According to r2SCAN meta-GGA, NiCu2Sn4 (R-3m, no. 166) has a volume of 19 Å3/atom. At the DFT (PBE) level, Ho5Fe2C7 (Cmmm) shows a volume of 13 Å3/atom. At the PET-OMat-S (machine-learned potential) level, Hf3GaC (Cmcm) shows a volume of 17 Å3/atom. At the MACE-MPA-0 (machine-learned potential) level, Hf5Fe4Al (P4/mmm, no. 123) shows a volume of 16 Å3/atom. According to EAM (force field), Pt2Cu3Ag2 (R3m, no. 160) has a volume of 14 Å3/atom. At the DFT (PBEsol) level, FeAg8 (I4/mmm) shows a volume of 16 Å3/atom. According to r2SCAN meta-GGA, ScInSe2 (P-3m1, no. 164) has a volume of 26 Å3/atom. At the HSE06 hybrid DFT level, Sc2VAsO8 (I-4) (-1% uniaxial strain along [001]) shows a volume of 10 Å3/atom. According to r2SCAN meta-GGA, TiW2CrN4 (P3m1, no. 156) (P3m1 site ordering, fraction of unlike pairs = 4%) has a volume of 10 Å3/atom. According to DFT (PBEsol), LaAu2Li2 (I4/mmm, no. 139) has a volume of 21 Å3/atom. At the DFT (PBEsol) level, A15 Ta3Sn (+2% biaxial strain parallel to (110)) shows a volume of 18 Å3/atom. Experimentally, unstrained Ta3Sn (Pm-3n) has a volume of 18.36 Å³/atom (diffraction). At the r2SCAN-L level, Ga7P2As3Sb2 (Cm, no. 8) (pressurized to 2 GPa) shows a volume of 23 Å3/atom. According to HISS, Ba2Li6In (P-3m1, no. 164) has a volume of 30 Å3/atom. According to rev-vdW-DF2, Mg2MnCl6 (C2/m, no. 12) ((001)-layered antiferromagnetic order) has a volume of 22 Å3/atom. At the PET-OMAD-S (machine-learned potential) level, HfTa4C3N (Cm) shows a volume of 12 Å3/atom. At the PET-MAD-S 1.6+D3(BJ) (machine-learned potential) level, Sb2S7 (P-1) shows a volume of 26 Å3/atom. At the PET-OMat-S (machine-learned potential) level, ordered PbS0.5Te0.5 (P-1, no. 2) shows a volume of 31 Å3/atom. At the GAM level, K2MgCoH6 (P-3m1, no. 164) (pressurized to 7.5 GPa) shows a volume of 11 Å3/atom. According to DFT-LDA, PuRu2 (P63/mmc, no. 194) has a volume of 16 Å3/atom. Experiment gives PuRu2 (Fd-3m) a volume of 17.38 Å³/atom (diffraction). According to DFT (PBEsol), Au2Ag3 (P2/m, no. 10) has a volume of 17 Å3/atom. According to optPBE-vdW, cadmium stannate (Pbam, no. 55) has a volume of 13 Å3/atom. Experimentally, it has a volume of 12.51 Å³/atom (diffraction). At the DFT (PBEsol) level, ScTaC2 (Pmmn) (-3% uniaxial strain along [100]) shows a volume of 11 Å3/atom. According to SevenNet-0 (machine-learned potential), TiPdAu6 (C2/m) (-1% uniaxial strain along [100]) has a volume of 17 Å3/atom. At the MACE-MPA-0+D3(BJ) (machine-learned potential) level, BaPbHgO2Cl2 (Cm, no. 8) shows a volume of 24 Å3/atom.